Simulation summary

- rhombohedral ordered Ga0.8Al0.2As0.2Sb0.8 (space group R3m): PET-MAD-S 1.6 (machine-learned potential) B_0 52 GPa
- V3Rh2 (space group I4/mmm), (101) surface, 8.6 Å film: r²SCAN electronic density of states near the Fermi level (within about 0.2 eV) 1.058 states/eV per atom
- hexagonal SrTe(10-10) surface (space group P63/mmc), d_slab = 8.0 Å: LDA theoretical smallest valence-to-conduction band gap at the same k-point 1.977 eV [experimental value: bulk SrTe (Fm-3m): smallest direct gap 3.6 eV (optical spectroscopy)]
- ThFe2Ge2 (space group I4/mmm), Bi substituting for Ge, 1 in 10: r2SCAN+rVV10 electronic density of states near the Fermi level (within about 0.4 eV) 0.681 states/eV per atom
- Y6Zn5Al (space group Cmmm), neutral Zn vacancy (site 3 of 3), 36-atom cell, from the pure elements: r²SCAN formation energy 1.44 eV
- tetragonal BaPd3Ga4 (space group P4/mmm), gold replacing palladium (Au_Pd) (8-fold site), 8.33% Au doping: LDA electronic density of states near the Fermi level (within about 0.4 eV) 0.450 states/eV per atom
- tetragonal ThAsS (space group P4/nmm), neutral carbon at an interstitial site (C_i), 24-atom supercell, elemental reference states: PET-MAD-S 1.6 (machine-learned potential) formation energy 3.42 eV
- orthorhombic YCuS2(100) surface (space group Pnma), d_slab = 19.9 Å: r²SCAN EA 3.63 eV
- tetragonal NbNi8 (space group I4/mmm): r²SCAN (remark: doubtful) c44 131.3 GPa, Poisson's ratio (Voigt–Reuss–Hill average) 0.317, longitudinal wave velocity of the polycrystalline aggregate 6.098 km/s, v_t (polycrystal) 3.154 km/s, elastic Debye temperature θ_D 470.4 K
- 2H-ScCuO2, rhenium replacing scandium (Re_Sc), 25% Re doping: LDA cell spin magnetic moment 1.98 μ_B, largest on-site spin moment 1.088 μ_B
- double perovskite Ca2FeOsO6 (space group P21/c), neutral fluorine at an interstitial site (F_i), 40-atom host supercell: r²SCAN (remark: doubtful) largest host-atom relaxation distance 1.076 angstrom
- rhombohedral Mn2AuC(11-20) surface (space group R-3m), d_slab = 4.3 Å: HSE06 (remark: doubtful) electron work function 4.06 eV